Calculated properties

GGA-PBE predicts that orthorhombic In$_4$P$_4$PbSi (Amm2) (remark: doubtful) has a density of states N(E) averaged over approximately E$_F$ ± 0.2 eV of 0.299 states/eV per atom. revPBE predicts that ErS (Fm-3m) (remark: not the ground state) has a calculated band-gap energy of 0.0 eV. PET-OMat-S (machine-learned potential) gives hexagonal GaPSc (P$\bar{6}$2m) a lowest optical-branch frequency at the BZ center (negative for an imaginary mode) of -85.24 1/cm. HSE06@PBE predicts that monoclinic Cd$_3$S$_2$Se (Cm) ((100) plane strained biaxially by -2.25%, remaining dimensions unchanged) has a calculated minimum direct band gap of 1.863 eV. GGA-PBEsol predicts that tetragonal GeO$_6$RuSr$_2$ (I4/m) has a formation energy of -2.1 eV/atom. PET-OMAD-S (machine-learned potential) predicts that rhombohedral AgAs$_2$Ta (R$\bar{3}$m) has a V/N of 18 Å3/atom. optB88-vdW gives orthorhombic ordered W$_{0.25}$Mo$_{0.75}$Te$_2$ (Imm2) (at 4.5 gigapascals) a V/N of 25 Å3/atom. PET-OMAD-S (machine-learned potential) gives trigonal Hf$_2$O$_9$SnSr$_3$ (P$\bar{3}$m1) ((0001) biaxial strain, ε = -1.6%) a V/N of 13 Å3/atom. GFN1-xTB (tight binding) predicts that SnCSi6 (R3m) has a Voigt–Reuss–Hill shear modulus of 30.75 GPa, a VRH Young's modulus of 83.45 GPa, a single-crystal elastic constant C11 of 141.1 GPa, a single-crystal elastic constant C12 of 66.96 GPa, a single-crystal elastic constant C13 of 75.84 GPa and a single-crystal elastic constant C33 of 158.9 GPa. r²SCAN predicts that hexagonal GeO$_2$ has a Voigt–Reuss–Hill shear modulus of 27.14 GPa, a VRH Young's modulus of 66.78 GPa, a single-crystal elastic constant C11 of 62.05 GPa, a single-crystal elastic constant C12 of 23.85 GPa and a single-crystal elastic constant C13 of 25.22 GPa. When it is measured, the C11 is 68.1 GPa (single crystal, Brillouin scattering), the C12 is 22 GPa (single crystal, Brillouin scattering) and the C13 is 32 GPa (single crystal, Brillouin scattering). When GeO2 (amorphous) is measured, the Young's modulus is 43 GPa. When GeO2 (amorphous, vitreous) is measured, the shear modulus is 18.1 GPa (298 K). PW91 predicts that tetragonal Co$_8$NbTi$_3$ (P$\bar{4}$m2) (+2% uniaxial strain parallel to [110]) has a density of states N(E) averaged over approximately E$_F$ ± 0.4 eV of 1.426 states/eV per atom. LAK predicts that In5Cl9 (R-3c) (+2.4% biaxial strain in the (0001) plane) (remark: doubtful) has a m$_h$* (harmonic average over directions) of 2.893 m_e. SCAN predicts that orthorhombic AlGaNSb (Pmm2) has a mean magnitude of the group velocity on the Fermi surface of 7.826 10⁵ m/s. HSEsol gives Bi3ScO6 (P3m1) a calculated minimum direct band gap of 2.521 eV. MACE-MPA-0 (machine-learned potential) predicts that cubic ordered Al$_{0.75}$In$_{0.25}$ (Pm$\bar{3}$m) ((111) plane strained biaxially by +1.5%, remaining dimensions unchanged) has a lowest optical-branch frequency at the BZ center (negative for an imaginary mode) of 86.93 1/cm. SevenNet-l3i5 (machine-learned potential) predicts that orthorhombic HfO$_6$V$_2$ (C222) ((100) biaxial strain, ε = -2%) has a total energy per atom referenced to zero strain of 2.821 meV/atom and a ⟨σ$_∥$⟩ (tension positive) of -1.050 GPa.